DFT results

WC gives tetragonal BaNi2AsP(100) surface (I4mm, no. 107) (thickness t = 7.9 Å) a vacuum work function of 3.67 eV.
PBEsol gives Zn12SeSTe10 (P1) a calculated electronic band gap of 1.13 eV.
EAM (force field) gives hexagonal CoFe(11-20) surface (P-6m2, no. 187) (thickness t = 7.4 Å) a γ_surf of 2.02 J/m².
r2SCAN predicts that the point defect Re_W in orthorhombic CoWP (Pnma, no. 62) (sublattice concentration 1/8) has a substitution energy of 0.22 eV.
LDA predicts that a (11-20) film of MoC (about 7 Å thick, with P for the outermost C) has a density of states within about 0.2 eV of the Fermi energy of 0.582 states/eV per atom.
PBE+D3(BJ) predicts that a 2D sheet of monoclinic BiSb5Te9 (Cm, no. 8) (2 monolayers) has a cleavage energy of 0.45 J/m².
PBE gives tetragonal BaSrHf2O6 (I-42m, no. 121) (remark: without LO-TO splitting) a highest phonon wavenumber at q = 0 (without LO–TO splitting) of 777 1/cm.
vdW-DF-C09 predicts that the point defect As_S in rhombohedral MgCdSSe (R3m, no. 160) (sublattice concentration 1/7) has a total spin moment per cell of 1 μ_B and a maximum site-projected spin moment of 0.535 μ_B.
LDA predicts that trigonal WMoN2 (P3m1, no. 156) has an a-axis length of 2.818 Å and a c lattice constant of 11.33 Å.
PBE gives tetragonal SrLaBi(100) surface (I4/mmm, no. 139) (thickness t = 9.8 Å) a vacuum work function of 2.78 eV.
LDA gives rhombohedral Li3Ga2(0001) surface (R-3m, no. 166) (thickness t = 4.6 Å) a vacuum work function of 2.37 eV.
HSE06@PBE predicts that cubic SnS2(001) surface (Fd-3m, no. 227) (thickness t = 5.2 Å) has an EA of 4.32 eV. As measured, SnS2 (2H polytype, hexagonal layered, P-3m1) has an electron affinity of 4.16 eV (single crystal, (001) face, 300 K, IPES and XPS secondary electron cut-off).